Simulation summary

| formula | symmetry | case | method | remark | result | observed |
|---|---|---|---|---|---|---|
| BaGa4Si3 | P4/mmm | - | r²SCAN | - | phonon contribution to the basal-plane electrical resistivity at 300 K 10.13 μΩ·cm; phonon-induced electrical resistivity in the c direction at 300 K 80.14 μΩ·cm; electron-phonon mass enhancement parameter λ 0.460; electron mean free path λ (300 K) 10.71 nm | - |
| YTi₃ | P6₃/mmc | at the lattice parameters of YZr₃ | GGA-PBEsol | - | phonon contribution to the basal-plane electrical resistivity at 300 K 117.6 μΩ·cm; phonon-induced electrical resistivity in the c direction at 300 K 187.8 μΩ·cm; electron-phonon mass enhancement parameter λ 0.731; electron mean free path λ (300 K) 1.542 nm | - |
| Zr₃BC₃ | P4/mmm | - | r²SCAN | - | phonon contribution to the basal-plane electrical resistivity at 300 K 23.01 μΩ·cm; phonon-induced electrical resistivity in the c direction at 300 K 37.74 μΩ·cm; electron-phonon mass enhancement parameter λ 0.453; electron mean free path λ (300 K) 9.739 nm | - |
| InZrPd2 | P4/mmm | - | GGA-PBEsol | - | phonon contribution to the basal-plane electrical resistivity at 300 K 59.86 μΩ·cm; phonon-induced electrical resistivity in the c direction at 300 K 90.86 μΩ·cm; electron-phonon mass enhancement parameter λ 1.045; electron mean free path λ (300 K) 3.192 nm | InZrPd2 (Fm-3m): electron–phonon coupling constant 0.56 (polycrystal, by McMillan's formula, McMillan formula) |
| Ni₂SnSb | P-6m2 | ε_biax = +2.4% in the (0001) plane | GGA-PBEsol | - | phonon contribution to the basal-plane electrical resistivity at 300 K 5.875 μΩ·cm; phonon-induced electrical resistivity in the c direction at 300 K 15.82 μΩ·cm; electron-phonon mass enhancement parameter λ 0.252; electron mean free path λ (300 K) 13.73 nm | - |
| Zr₂CdC | P6₃/mmc | - | r²SCAN | - | phonon contribution to the basal-plane electrical resistivity at 300 K 19.82 μΩ·cm; phonon-induced electrical resistivity in the c direction at 300 K 119.3 μΩ·cm; electron-phonon mass enhancement parameter λ 0.336; electron mean free path λ (300 K) 6.580 nm | - |
| Sr₂Ir₃Ag | R-3m | - | GGA-PBEsol | doubtful | phonon contribution to the basal-plane electrical resistivity at 300 K 108.7 μΩ·cm; phonon-induced electrical resistivity in the c direction at 300 K 417.4 μΩ·cm; electron-phonon mass enhancement parameter λ 1.440; electron mean free path λ (300 K) 1.391 nm | - |
| ScZr₄NbSi₄ | P4/m | - | r²SCAN | - | phonon contribution to the basal-plane electrical resistivity at 300 K 48.18 μΩ·cm; phonon-induced electrical resistivity in the c direction at 300 K 65.08 μΩ·cm; electron-phonon mass enhancement parameter λ 0.418; electron mean free path λ (300 K) 3.771 nm | - |
| HfTaCSb | P63mc | on the lattice of HfZrCSb | r²SCAN | - | phonon contribution to the basal-plane electrical resistivity at 300 K 30.95 μΩ·cm; phonon-induced electrical resistivity in the c direction at 300 K 37.83 μΩ·cm; electron-phonon mass enhancement parameter λ 0.486; electron mean free path λ (300 K) 6.157 nm | - |
| TaIr₂Cu | P4/mmm | at the lattice parameters of TaCo₂Cu | r²SCAN | - | phonon contribution to the basal-plane electrical resistivity at 300 K 5.373 μΩ·cm; phonon-induced electrical resistivity in the c direction at 300 K 7.265 μΩ·cm; electron-phonon mass enhancement parameter λ 0.116; electron mean free path λ (300 K) 45.93 nm | - |
| Ca3ZnAl3Ge2 | P-62m | - | r²SCAN | - | phonon contribution to the basal-plane electrical resistivity at 300 K 59.81 μΩ·cm; phonon-induced electrical resistivity in the c direction at 300 K 52.83 μΩ·cm; electron-phonon mass enhancement parameter λ 0.609; electron mean free path λ (300 K) 5.468 nm | - |
| Rh₅Al | P4/mmm | - | GGA-PBEsol | - | phonon contribution to the basal-plane electrical resistivity at 300 K 10.51 μΩ·cm; phonon-induced electrical resistivity in the c direction at 300 K 19.09 μΩ·cm; electron-phonon mass enhancement parameter λ 0.392; electron mean free path λ (300 K) 5.438 nm | - |
| BaRhGe3 | I4mm | - | GGA-PBEsol | - | phonon contribution to the basal-plane electrical resistivity at 300 K 26.47 μΩ·cm; phonon-induced electrical resistivity in the c direction at 300 K 21.04 μΩ·cm; electron-phonon mass enhancement parameter λ 0.333; electron mean free path λ (300 K) 9.251 nm | - |
| TaNb₂Mo₅ | I4/mmm | at the lattice parameters of TaW₂Mo₅ | r²SCAN | - | phonon contribution to the basal-plane electrical resistivity at 300 K 4.242 μΩ·cm; phonon-induced electrical resistivity in the c direction at 300 K 4.281 μΩ·cm; electron-phonon mass enhancement parameter λ 0.253; electron mean free path λ (300 K) 18.63 nm | - |
| SrZn₂ | I4₁/amd | - | r²SCAN | - | phonon contribution to the basal-plane electrical resistivity at 300 K 29.98 μΩ·cm; phonon-induced electrical resistivity in the c direction at 300 K 36.03 μΩ·cm; electron-phonon mass enhancement parameter λ 0.591; electron mean free path λ (300 K) 4.652 nm | - |
| ZrIrGa5 | P4/mmm | - | r²SCAN | - | phonon contribution to the basal-plane electrical resistivity at 300 K 23.86 μΩ·cm; phonon-induced electrical resistivity in the c direction at 300 K 58.94 μΩ·cm; electron-phonon mass enhancement parameter λ 0.839; electron mean free path λ (300 K) 4.608 nm | - |
| Nb₃WMo₄ | P4/mmm | - | r²SCAN | - | phonon contribution to the basal-plane electrical resistivity at 300 K 4.575 μΩ·cm; phonon-induced electrical resistivity in the c direction at 300 K 6.318 μΩ·cm; electron-phonon mass enhancement parameter λ 0.271; electron mean free path λ (300 K) 16.27 nm | - |
| HfZrSnC | P-6m2 | - | r²SCAN | - | phonon contribution to the basal-plane electrical resistivity at 300 K 14.27 μΩ·cm; phonon-induced electrical resistivity in the c direction at 300 K 53.30 μΩ·cm; electron-phonon mass enhancement parameter λ 0.376; electron mean free path λ (300 K) 8.366 nm | - |
| TaAu₅ | P4/mmm | - | GGA-PBEsol | doubtful | phonon contribution to the basal-plane electrical resistivity at 300 K 9.739 μΩ·cm; phonon-induced electrical resistivity in the c direction at 300 K 16.55 μΩ·cm; electron-phonon mass enhancement parameter λ 0.365 | - |
| MoNb₅N₆ | P-62m | - | r²SCAN | - | phonon contribution to the basal-plane electrical resistivity at 300 K 14.73 μΩ·cm; phonon-induced electrical resistivity in the c direction at 300 K 26.50 μΩ·cm; electron-phonon mass enhancement parameter λ 0.172; electron mean free path λ (300 K) 16.56 nm | - |
| TaTiZnGa | I-4m2 | - | r²SCAN | - | phonon contribution to the basal-plane electrical resistivity at 300 K 17.27 μΩ·cm; phonon-induced electrical resistivity in the c direction at 300 K 56.82 μΩ·cm; electron-phonon mass enhancement parameter λ 0.537; electron mean free path λ (300 K) 5.825 nm | - |
| BaPtZn₂Si | I4mm | at the lattice parameters of BaPtZn₂Ge | GGA-PBEsol | - | phonon contribution to the basal-plane electrical resistivity at 300 K 29.92 μΩ·cm; phonon-induced electrical resistivity in the c direction at 300 K 19.40 μΩ·cm; electron-phonon mass enhancement parameter λ 0.414; electron mean free path λ (300 K) 8.291 nm | - |
| LuTiSi | P4/nmm | - | GGA-PBEsol | - | phonon contribution to the basal-plane electrical resistivity at 300 K 38.48 μΩ·cm; phonon-induced electrical resistivity in the c direction at 300 K 100.5 μΩ·cm; electron-phonon mass enhancement parameter λ 0.340; electron mean free path λ (300 K) 3.909 nm | - |
| Hf6N2O | P-31m | on the lattice of Ti6N2O | r²SCAN | - | phonon contribution to the basal-plane electrical resistivity at 300 K 45.70 μΩ·cm; phonon-induced electrical resistivity in the c direction at 300 K 31.00 μΩ·cm; electron-phonon mass enhancement parameter λ 0.658; electron mean free path λ (300 K) 3.720 nm | - |